Computed values

1. TiCo (space group Pm-3m), +1% biaxial strain in the (110) plane: PBEsol+DMFT theoretical Eg 0.00 eV; vs experimental value: unstrained TiCo (Pm-3m): band gap = 0 eV (a metal, no gap)
2. BeSeTeZn (space group P3m1, no. 156): HSE06 theoretical Eg 2.09 eV
3. CdHgSeTe (space group R3m, no. 160): LDA theoretical Eg 0.00 eV
4. magnesium silicon nitride (space group Cm, no. 8), in the unit cell of MgGeN2: DD-r2SCANH theoretical Eg 4.18 eV; vs experimental value: unstrained MgSiN2 (wurtzite-type superstructure, orthorhombic, Pna21): band gap = 5.6 eV (powder, X-ray absorption and emission spectroscopy)
5. Al2As3Ga2N (space group P-4m2, no. 115), ε_biax = +2.25% in the (001) plane, all other strains zero: r²SCAN theoretical Eg 0.82 eV
6. AsPSb2Y4 (space group P2/m, no. 10), in the unit cell of Sc4PAsSb2: vdW-DF-C09 theoretical Eg 0.00 eV
7. AlCu3Ti2 (space group Cmmm, no. 65): BEEF-vdW theoretical Eg 0.00 eV
8. Mo3Ta3W2 (space group Pmmm, no. 47), (001) biaxial strain, ε = -1%: PBEsol theoretical Eg 0.00 eV
9. Ge2Pd5Sr (space group Immm, no. 71), at p = 6 GPa: PBEsol theoretical Eg 0.00 eV
10. HLiTe (space group Pmc21, no. 26): rev-vdW-DF2 theoretical Eg 1.89 eV
11. BaO6SrVY (space group I-4, no. 82), in the unit cell of BaSrYTaO6: DD-PBE0 theoretical Eg 2.83 eV
12. Ag4Cd2SiGeS8 (space group Pm), -1% biaxial strain in the (001) plane: Hartree-Fock theoretical Eg 8.78 eV
13. AuGa12PtSr2 (space group I4/mmm, no. 139), (100) biaxial strain, ε = +3%: HSE06 theoretical Eg 0.00 eV
14. Ga6P3AsSb2 (space group P3m1): LDA theoretical Eg 0.00 eV
15. Ba2UP2O10 (space group C2/m): HSE06 theoretical Eg 4.37 eV
16. Br2GeLa2 (space group P-3m1, no. 164), strained +2.25% in shear between [1-100] and [11-20]: rev-vdW-DF2 theoretical Eg 0.28 eV